Li2CaBr4 [C2/m] | r2SCAN+D3(BJ)-ATM (remark: without LO-TO splitting) | highest-frequency Γ mode without LO–TO splitting 365 cm-1
NiPd5GeSi2 [Amm2] | MACE-MPA-0 (machine-learned potential) | frequency of the lowest Γ-point optical mode (negative values denote imaginary frequencies) 56.31 cm-1
NiRh3Al8 [Pm-3m] | DFT (PBEsol) | frequency of the lowest Γ-point optical mode (negative values denote imaginary frequencies) 127.0 cm-1
Y3Zn2Si [P4/mmm] | r2SCAN meta-GGA (remark: without LO-TO splitting) | highest-frequency Γ mode without LO–TO splitting 251 cm-1
TiNbSi2As2 [P4mm] | r2SCAN meta-GGA | N(E) within ~0.2 eV of EF 0.295 states/eV per atom | intraband plasma frequency ωp (isotropic average) 3.598 eV | Drude plasma frequency for light polarized in the basal plane 4.126 eV | Drude plasma energy ħω_p along the c axis 2.188 eV | direction-averaged ρλ 19.46 10⁻¹⁶ Ω m² | product of resistivity and electron mean free path in the ab plane 14.99 10⁻¹⁶ Ω m²
Hf2TiMnAl3 [P6mm] | mBEEF (remark: doubtful) | theoretical electronic band gap 0.00 eV
NbRuFe4 [F-43m] | WC | net spin moment 1.39 μ_B/atom
Sr2Nb2S7 [Cmc21] | MACE-MPA-0 (machine-learned potential) (remark: doubtful: it relaxed to a cell whose proportions differ from the given one's by over 8%) | GH 13.74 GPa | E_VRH 37.22 GPa | Poisson's ratio from the Hill-averaged bulk and shear moduli 0.354 | polycrystalline longitudinal sound velocity 4.152 km/s | transverse sound velocity vt of the polycrystalline aggregate 1.974 km/s | Debye temperature from elastic constants 225.9 K
LuPdCuSn [F-43m] | r2SCAN meta-GGA | E_f -0.63 eV atom⁻¹
Li2TiI6 [R-3], on the lattice of Li2HfI6 | HSE06+D3 | theoretical electronic band gap 1.91 eV
SnSi9 [I-4] | MS1 | volume 21.4 Å³ per atom
Co5Li [P4/mmm] | DFT (PBEsol) | net spin moment 1.30 μ_B/atom
VNbC2 [R-3m] | RPA@r2SCAN | E_f -0.54 eV atom⁻¹
RaSrSTe [R3m], +1% uniaxial strain along [0001] | r2SCAN meta-GGA (remark: without LO-TO splitting) | highest-frequency Γ mode without LO–TO splitting 178 cm-1
Ti2Ni2Pd [C2/m] | r2SCAN meta-GGA (remark: doubtful: it relaxed to a cell whose proportions differ from the given one's by over 8%) | E_f -0.41 eV atom⁻¹
BSiPN4 [R3], +4.5% biaxial strain in the (10-10) plane, other dimensions held | r2SCAN meta-GGA (remark: without LO-TO splitting) | highest-frequency Γ mode without LO–TO splitting 1201 cm-1
TaNbCN [P-6m2] | WC | N(E) within ~0.2 eV of EF 0.499 states/eV per atom
beta-cristobalite-type germania [I-42d], under biaxial strain of +2% in the (001) plane | TASK | theoretical lowest direct band-gap energy E_dir 5.953 eV [lab value: unstrained GeO2 (rutile, P42/mnm): band gap = 4.6 eV (single crystal, spectroscopic ellipsometry)]
Fe9SnSi2 [Immm] | MVS | theoretical electronic band gap 0.00 eV
CaPtH2 [R-3m] | SCAN+rVV10 | hole effective mass mh* harmonically averaged over directions 0.328 m₀
W5Ru3 [P4/mmm] | MACE-MPA-0 (machine-learned potential) | E_f 0.24 eV atom⁻¹
Fe3Ni [P63/mmc] | DFT-LDA (remark: not the ground state) | net spin moment 2.16 μ_B/atom
AgZn2AlO4 [I-42m] | HLE16 | theoretical lowest direct band-gap energy E_dir 2.872 eV
SrGaSi [I41md] | PET-MAD-S 1.6 (machine-learned potential) (remark: without LO-TO splitting) | highest-frequency Γ mode without LO–TO splitting 342 cm-1